Simulation summary

Q: What does PET-OMAD-S (machine-learned potential) give for IrCu (No. 59)?
A: The bulk modulus is 238 GPa.

Task: estimate the PET-OMAD-S (machine-learned potential) result for MoSi3C4 (No. 156).
Answer: mean atomic volume 10.9 Å³/atom

Task: estimate the DFT (r2SCAN) result for WHfC2 (No. 187).
Answer: mean atomic volume 11.5 Å³/atom

Task: estimate the DFT (PBEsol) result for cooperite (platinum monosulfide) (remark: without LO-TO splitting).
Answer: highest optical phonon frequency at Γ 478 cm^-1

Q: What does DFT (PBE) give for ScInN2 (No. 115)?
A: The hole effective mass m_h* harmonically averaged over directions is 1.119 mₑ.

Q: What does DFT (PBE) give for galena (lead(II) sulfide)?
A: The theoretical lowest direct bandgap is 0.503 eV.
Experimentally, it has a smallest direct gap of 0.41 eV (rocksalt, 300 K).

Task: estimate the DFT (PBEsol) result for hcp lithium metal (uniaxial strain ∥ [0001]: +3%).
Answer: ρ(300 K) 9.6 μΩ-cm
When unstrained Li (Im-3m) is measured, the resistivity is 9.32 μΩ cm (298 K).

Q: What does DFT (PBEsol) give for Zr4CN3 (No. 221)?
A: The ΔH_f is -1.74 eV/atom.

Task: estimate the DFT (PBEsol) result for NaH (Fm-3m).
Answer: isotropic Poisson ratio (VRH) 0.170, speed of sound (longitudinal, polycrystalline) 5.951 km s⁻¹, transverse wave speed c_T in a polycrystalline solid 3.753 km s⁻¹ and Debye temperature from elastic wave velocities 513.3 K

Q: What does DFT (PBEsol) give for InGaAlP3 (No. 156) (uniaxial strain ∥ [0001]: +1.6%)?
A: The cell parameter a is 3.938 Å, the c-axis length is 9.879 Å, the mass density is 3.810 g/cc, the ⟨d_NN⟩ is 2.401 Å, the shortest Ga–neighbor distance in the first coordination shell is 2.384 Å and the longest Ga bond length in the first coordination shell is 2.403 Å.

Q: What does PET-OMat-S (machine-learned potential) give for AlBN2 (No. 156) (+2.4% (10-10) biaxial strain)?
A: The mean atomic volume is 8.6 Å³/atom.

Q: What does DFT (PBEsol) give for GaBPSb (No. 156) (at 1.5 gigapascals)?
A: The cell parameter a is 3.721 Å, the c-axis length is 6.237 Å, the mass density is 5.178 g/cc, the ⟨d_NN⟩ is 2.138 Å, the shortest P–neighbor distance in the first coordination shell is 1.974 Å and the longest P bond length in the first coordination shell is 1.974 Å.

Task: estimate the rev-vdW-DF2 result for BN (boron nitride) (No. 187).
Answer: bulk modulus 139 GPa
In experiments on BN (zinc blende, F-43m), the bulk modulus is 400 GPa (300 K, adiabatic, derived from elastic constants).

Task: estimate the GW (G0W0 from PBE) result for Mg3PbSe4 (No. 215).
Answer: theoretical lowest direct bandgap 2.706 eV

Q: What does DFT (PBEsol) give for gamma-TiAl (P4/mmm) (at 4 GPa)?
A: The average DOS within approximately ±0.2 eV of the Fermi level is 0.900 states/eV per atom, the mean Fermi velocity ⟨v_F⟩ is 3.711 10⁵ m/s, the G_H is 74.95 GPa, the Hill Young's modulus E_H is 189.9 GPa, the C11 is 225.2 GPa and the C12 is 76.95 GPa.
As measured, TiAl (γ, P4/mmm) at ambient pressure has a shear modulus of 75.7 GPa (298 K) and a Young's modulus of 175 GPa.

Q: What does DFT (PBE) give for Hf2TaC2N (No. 156)?
A: The mean atomic volume is 11.9 Å³/atom.

Task: estimate the DFT (LDA) result for Rh (Fm-3m) (at 20 GPa).
Answer: C44 271.8 GPa, isotropic Poisson ratio (VRH) 0.276, speed of sound (longitudinal, polycrystalline) 7.226 km s⁻¹, transverse wave speed c_T in a polycrystalline solid 4.017 km s⁻¹ and Debye temperature from elastic wave velocities 573.5 K
In experiments on Rh (Fm-3m) at ambient pressure, the C44 is 184.1 GPa (single crystal, 300 K), the Poisson's ratio is 0.26 (polycrystal, 295 K), the longitudinal speed of sound is 6 km/s (polycrystal), the transverse speed of sound is 3470 m/s and the Debye temperature is 480 K (0 K).

Q: What does DFT (PBEsol) give for half-Heusler ZrCoSb (F-43m)?
A: The G_H is 84.90 GPa, the Hill Young's modulus E_H is 214.3 GPa, the C11 is 293.8 GPa, the C12 is 78.43 GPa and the C44 is 72.38 GPa.
As measured, it has a Young's modulus of 207 GPa (sound velocities).

Task: estimate the GW (G0W0 from PBE) result for zinc-blende beryllium sulphide (at 6 gigapascals).
Answer: theoretical E_g 4.26 eV
Experiment gives BeS (F-43m) at ambient pressure a band gap of 5.5 eV.

Task: estimate the PET-MAD-S 1.6 (machine-learned potential) result for β′-MgAg (+1.5% (001) biaxial strain).
Answer: strain energy per atom 1.304 meV per atom and average in-plane normal stress (+ tensile, − compressive) 0.848 GPa

Task: estimate the DFT (PBEsol) result for Ni2B (I4/mcm).
Answer: cell parameter a 4.919 Å, c-axis length 4.210 Å, mass density 8.360 g/cc and ⟨d_NN⟩ 2.108 Å
Measurements on it find a = 4.989, c = 4.246 Å (CuAl2 type, X-ray powder diffraction) and a density of 8.03 g/cm³ (X-ray).

Task: estimate the DFT (PBEsol) result for K4IF3 (Pm-3m).
Answer: electron band mass 0.50 mₑ

Task: estimate the PET-OMat-S (machine-learned potential) result for rock-salt scandium phosphide.
Answer: G_H 59.37 GPa, Hill Young's modulus E_H 146.3 GPa, C11 207.3 GPa, C12 33.14 GPa, C44 45.73 GPa and isotropic Poisson ratio (VRH) 0.233

Task: estimate the DFT (PBEsol) result for AgCu2Al (P-6m2) (on the lattice of AgCu2Sn).
Answer: average DOS within approximately ±0.2 eV of the Fermi level 0.356 states/eV per atom, direction-averaged Drude plasma frequency 7.650 eV, ħω_p,ab 7.883 eV, Drude plasma energy ħω_p along the c axis 7.162 eV, orientation-averaged ρλ product 8.957 10⁻¹⁶ Ω m² and ab-plane ρ × λ 8.459 10⁻¹⁶ Ω m²